Simulation summary

| Crystal | Symmetry | Case | Functional | Remark | Result | measured |
|---|---|---|---|---|---|---|
| tetragonal FeNiB$_{2}$ | No. 119 | +3.6% biaxial strain in the (100) plane | PET-OMat-S (machine-learned potential) | - | atomic volume 8.3 Å³/atom | - |
| cubic NiZnSb | No. 216 | - | rev-vdW-DF2 | - | mean density of states in a window of roughly ±0.2 eV centred on E$_{F}$ 0.367 states/eV per atom; mean Fermi velocity ⟨v$_{F}$⟩ 8.650 10⁵ m/s | - |
| MgCd3S4 | P3m1 | - | GGA-PBE | - | atomic volume 25.3 Å³/atom | - |
| rhombohedral BaTiO$_{3}$ | - | -1.5% biaxial strain in the (0001) plane | GLLB-SC | - | electron effective mass 0.98 mₑ | unstrained BaTiO3 (P4mm): electron mass 6.5 m_e |
| trigonal SnPtS$_{2}$Se$_{2}$ | No. 156 | - | PBE+D3(BJ) | - | atomic volume 21.7 Å³/atom | - |
| cubic K$_{2}$TaCl$_{6}$ | No. 225 | - | GGA-PBEsol | - | atomic volume 26.0 Å³/atom | volume 27.72 Å³/atom (293 K, diffraction) |
| Au5HI4 | I4/mmm | - | DFT-LDA | - | atomic volume 28.6 Å³/atom | - |
| monoclinic InBAsSb | No. 6 | - | GGA-PBE | - | formation energy 0.24 eV/atom | - |
| Pb2CoZnO4 | P4/mmm | - | GGA-PBEsol | - | atomic volume 14.7 Å³/atom | - |
| tetragonal TaCo$_{2}$Al | No. 123 | - | DFT-LDA | - | magnetization M 0.00 μB per atom | TaCo2Al (L2_1, Fm-3m): saturation moment per atom 0.375 μB |
| GeSi7 | C2/m | +0.75% biaxial strain in the (010) plane | GGA-PBEsol | - | atomic volume 20.7 Å³/atom | - |
| orthorhombic AlBP$_{2}$ | No. 25 | - | r2SCAN+D3(BJ) | - | mass density 2.083 g/cm^3; nearest-neighbor distance averaged over all atoms 1.972 Å; unit-cell edge length a 3.470 Å; b-axis lattice constant 7.276 Å; c-axis lattice parameter 12.60 Å; avg. 1NN shell distance (P site) 1.966 Å | - |
| orthorhombic PdNiSn$_{2}$ | No. 31 | on the lattice of PdNiGe2 | GGA-PBE | - | total DOS at the Fermi energy 0.237 states/eV per atom | - |
| tetragonal Au$_{2}$In | No. 139 | on the lattice of Au2Al | MACE-MPA-0 (machine-learned potential) | without LO-TO splitting | highest optical phonon frequency at Γ 171 1/cm | - |
| rhombohedral PbSi$_{5}$N$_{8}$ | No. 166 | - | GGA-PBE | - | polycrystalline shear modulus in the Voigt-Reuss-Hill approximation 179.5 GPa; Hill-averaged Young's modulus 427.1 GPa; elastic constant C$_{11}$ 509.8 GPa; elastic constant C$_{12}$ 123.8 GPa; elastic constant C$_{13}$ 85.91 GPa | - |
| rhombohedral BiMn$_{2}$ScO$_{6}$ | No. 146 | -2.4% biaxial strain in the (0001) plane | HSE | - | magnetization M 0.80 μB per atom | - |
| AlCu | R-3m | - | GGA-PBE | - | ħω_p (directional average) 7.398 eV; in-plane Drude plasma frequency 7.440 eV; ω$_{p}$ ∥ c 7.314 eV; direction-averaged resistivity scaling figure of merit (ρ$_{0λ}$) 9.395 10⁻¹⁶ Ω m²; in-plane ρλ product 9.264 10⁻¹⁶ Ω m²; (ρλ)_c 9.668 10⁻¹⁶ Ω m² | - |
| cubic Cd$_{3}$ZnSe$_{4}$ | No. 215 | on the lattice of Cd3ZnS4 | GGA-PBE | - | nearest-neighbor distance averaged over all atoms 2.454 Å; ⟨d⟩ from the Se site to its 4 NNs 2.519 Å | - |
| tetragonal Cs$_{3}$BrI$_{2}$ | No. 123 | +0.5% biaxial strain in the (001) plane | DFT-LDA | - | electron effective mass 0.27 mₑ | - |
| monoclinic Li$_{2}$CoRhO$_{4}$ | No. 12 | - | SCAN | - | directionally averaged hole effective mass (harmonic mean) 2.958 mₑ | - |
| Ta3VO10 | Pm | -2% uniaxial strain along [010] | PET-OMat-S (machine-learned potential) | - | atomic volume 13.6 Å³/atom | - |
| monoclinic HfSi$_{5}$N$_{8}$ | No. 6 | +3.6% biaxial strain in the (001) plane, other dimensions held | GGA-PBEsol | - | calculated lowest direct bandgap 2.882 eV | - |
| CoPtNi2 | R3m | - | PET-OMat-S (machine-learned potential) | - | elastic constant C$_{44}$ 80.13 GPa; Poisson's ratio ν$_{H}$ in the Hill approximation 0.296; longitudinal sound velocity v$_{l}$ (polycrystalline) 5.182 km/s; S-wave velocity of the polycrystalline material 2.789 km/s; θ$_{D}$^el 401.3 K | - |
| tetragonal Ca$_{2}$TaPbO$_{6}$ | No. 123 | at 2.5 GPa | SevenNet-l3i5 (machine-learned potential) | - | atomic volume 14.8 Å³/atom | - |